Calculated properties

Crystal & Symmetry & measured & Functional & Result \\
\hline
half-Heusler HfPdSn & - & volume = 20.83 Å³/atom (diffraction) & SCAN & mean atomic volume 20.6 A^3/atom \\
cubic Ru$_3$Sn$_7$ & Im$\bar{3}$m & - & PET-OMat (a learned potential that was trained on PBE), at its own relaxed structure and not DFT's & enthalpy of formation -0.19 eV/atom \\
tetragonal Mn$_2$Sb & - & volume = 18.17 Å³/atom (diffraction) & PBE0 & mean atomic volume 20.3 A^3/atom \\
spinel Co$_3$S$_4$ & - & - & r2SCANh & μ$_{spin}$(Co) 2.33 Bohr magnetons \\
orthorhombic Cs$_2$HgCl$_4$ & Pnma & - & r2SCAN+D4 & enthalpy of formation -1.71 eV/atom \\
orthorhombic SnS & Pnma & a = 11.2, b = 3.987, c = 4.334 Å (diffraction, on the paper's own axes) & PBE+D3 & lattice constant a 11.148 Å; unit-cell parameter b 3.999 Å; lattice constant c 4.264 Å \\
ReB4 & P63/mmc & - & PBEsol, at 300 K with vibrations, on the crystal relaxed again in that & mean atomic volume 8.0 A^3/atom \\
thortveitite-type Mn2P2O7 & C2/m & - & r2SCANh & μ$_{spin}$(Mn) 4.25 Bohr magnetons \\